Calculated properties

1. VCo2Zn in P4/mmm: PET-OMat-S (machine-learned potential) volume 12 Å³ per atom
2. BaSrCa2Sb2O in I4mm, -3.6% biaxial strain in the (001) plane: GGA-PBEsol volume 27 Å³ per atom
3. ordered AlAs0.75Sb0.25 in Pmm2, under biaxial strain of +0.5% in the (001) plane: MS1 volume 25 Å³ per atom
4. HfTi4VN6 in P4/mmm: GGA-PBEsol volume 10 Å³ per atom
5. Sr3La2O5Te in P4/mmm: DFT-LDA volume 21 Å³ per atom
6. YSeI in Pmmn, under biaxial strain of -1% in the (001) plane: rVV10 volume 35 Å³ per atom
7. columbium in Fddd, under biaxial strain of +1.5% in the (010) plane: DFT-LDA volume 18 Å³ per atom; vs lab value: unstrained Nb (Im-3m): volume 18.07 Å³/atom (diffraction)
8. ordered Ga1.5Al1.5BAs4 in R3m: r²SCAN volume 21 Å³ per atom
9. HfRu3B in Pm-3m: r²SCAN volume 14 Å³ per atom
10. palladium monogermanide in P213, under an applied pressure of 15 GPa: DFT-LDA volume 14 Å³ per atom; vs lab value: PdGe (Pnma) at ambient pressure: volume 15.75 Å³/atom (diffraction)
11. TiMo3 in Immm: r²SCAN volume 16 Å³ per atom
12. HfAu2 in I4/mmm: OFR2 volume 18 Å³ per atom
13. BaSrPdGa in R3m, at 6 GPa: HSE volume 25 Å³ per atom
14. CoMn in Pm-3m: r²SCAN-L volume 12 Å³ per atom
15. MgZrRu4 in F-43m, under biaxial strain of +1% in the (001) plane: r²SCAN volume 16 Å³ per atom
16. LiBaAs in P63/mmc: GGA-PBEsol volume 26 Å³ per atom
17. ZnCuP in P-62m: r²SCAN volume 14 Å³ per atom
18. CaIn2O4 in Fd-3m, -3.6% biaxial strain in the (001) plane: HSE volume 14 Å³ per atom
19. Pb4CdSTe4 in R-3m, at 2 GPa: r²SCAN volume 30 Å³ per atom
20. Pd7Ni in Fm-3m: HSE volume 15 Å³ per atom
21. MgSc2Se in R-3m: MACE-MPA-0 (machine-learned potential) volume 23 Å³ per atom
22. ordered SrS0.25Se0.75 in P4/mmm: BLYP volume 32 Å³ per atom
23. Rb4H4TeS3 in Cm: r²SCAN+D3(BJ) volume 25 Å³ per atom
24. zinc-blende cadmium(II) telluride in F-43m, +1.6% [110] uniaxial strain: HSE volume 36 Å³ per atom; vs lab value: unstrained CdTe (F-43m): volume 34.01 Å³/atom (diffraction)
25. In4Co4BiSb3 in P-43m, +2% [110] uniaxial strain: HSE volume 20 Å³ per atom
26. ordered Mg0.5Zn0.5Se0.5Te0.5 in Cc: r²SCAN+D3(BJ)+SOC volume 27 Å³ per atom
27. InZn5 in P4/mmm: optB88-vdW volume 17 Å³ per atom
28. SrPb3S4 in R-3m: DFT-LDA volume 26 Å³ per atom
29. AlGaSSe2 in Cm: PET-MAD-S 1.6+D3(BJ) (machine-learned potential) volume 22 Å³ per atom
30. HfNb2TiN2 in Pm: GGA-PBEsol volume 13 Å³ per atom
31. VNb in Cmmm: DFT-LDA volume 15 Å³ per atom
32. SrMg5P4 in P-3m1: optB88-vdW volume 22 Å³ per atom